First-principles data

compound; symmetry; case; theory; volume [Å³ per atom]; expt.
ThCr2Si2-type BaCo2As2; -; -; PBE; 20.0; -
AlB3N4; P3m1, trigonal; (11-20)-plane biaxial strain: +1%; PET-MAD-S 1.6 (machine-learned potential); 7.1; -
AuCuSn2; Pnnm, orthorhombic; (100)-plane biaxial strain: +3%; PET-OMat-S (machine-learned potential); 22.6; -
HfNiGe; F-43m, cubic; -; PBEsol; 16.1; -
rock-salt PbSe; -; -; r2SCAN; 29.5; volume = 28.45 Å³/atom (120 K, diffraction)
MoSiC2; P6_3mc, hexagonal; -; PET-OMat-S (machine-learned potential); 11.6; -
Tl3AsSe3; R3m, rhombohedral; -; PBE; 31.4; volume = 28.50 Å³/atom (diffraction)
Mn2Ag4GaSi; R-3m, rhombohedral; -; PET-OMat-S (machine-learned potential); 16.4; -
MgSc2V2Cd; Cmmm, orthorhombic; (001)-plane biaxial strain: +2.4%; MACE-MPA-0 (machine-learned potential); 20.0; -
CuVSSe; Pmm2, orthorhombic; (001)-plane biaxial strain: -1%; PBEsol; 19.4; -
AuAg2CuIn12; Pmm2, orthorhombic; -; r2SCAN; 24.5; -
In3Ga2N3As2; Imm2, orthorhombic; -; PBE; 18.8; -